1. Sc₃Al₂InN₆ (space group No. 157): PET-OMat-S (machine-learned potential) bulk modulus K 146 GPa
2. GeSc₂Se₂Te₂ (space group No. 44): DFT-HSE06 theoretical band gap 0.91 eV
3. B2 PtTi (space group Pm-3m): RPBE DOS near EF (about ±0.2 eV) 1.416 states/eV per atom, average Fermi velocity 3.878 10⁵ m/s
4. vacancy-ordered double perovskite dipotassium hexabromoplatinate (space group No. 225): DFT-PBE atomic volume 32.8 A^3/atom [observed: volume = 30.80 Å³/atom (diffraction)]
5. LiPdGa2 (space group Fm-3m): DFT-PBEsol E_f -0.56 eV/atom
6. CoPt₄Ni₃Si₈ (space group No. 6), +2.4% strain along the [001] axis, no transverse cell relaxation: DFT-PBE (remark: doubtful: the result may have an error that comes from the set-up or the analysis) longest Ni bond length in the first coordination shell 2.840 Å
7. SrFeOS (space group Pmmm): DFT-PBE E_f -1.30 eV/atom
8. Al₂AsSb (space group No. 115): RPBE speed of sound (shear waves, polycrystal) 2.970 km/s, θD^el 325.1 K